Calculated properties

DFT (r2SCAN) run on monoclinic Sc₂STe₂ in Cm (remark: doubtful: it includes the strain energy of another functional's geometry) finished: ΔE_f = -1.46 eV atom⁻¹
DFT (r2SCAN) run on Hf5Ni3 in P4/mmm finished: ΔE_f = -0.33 eV atom⁻¹
AM05 run on Cs2AuIrCl6 in Fm-3m (remark: doubtful: it includes the strain energy of another functional's geometry) finished: ΔE_f = -0.90 eV atom⁻¹
revTPSS run on tetragonal UK₂O₄ in I4/mmm finished: ΔE_f = -2.61 eV atom⁻¹ [expt.: formation enthalpy -1921 kJ/mol (298.15 K, National Bureau of Standards evaluation of thermochemical measurements)]
r²SCAN+D3(BJ) run on triclinic Zr₂SSe₃ in P1̄ finished: ΔE_f = -1.64 eV atom⁻¹
DFT (PBEsol) run on tetragonal GaCo₂Mn₄Si in P4̄m2 (remark: doubtful) finished: ΔE_f = -0.31 eV atom⁻¹
DFT-LDA run on monoclinic V₅Te₈ in C2/m (remark: doubtful: it includes the strain energy of another functional's geometry) finished: ΔE_f = -0.27 eV atom⁻¹
PET-MAD-S 1.6 (machine-learned potential) run on K2TaBr6 in Fm-3m finished: ΔE_f = -1.57 eV atom⁻¹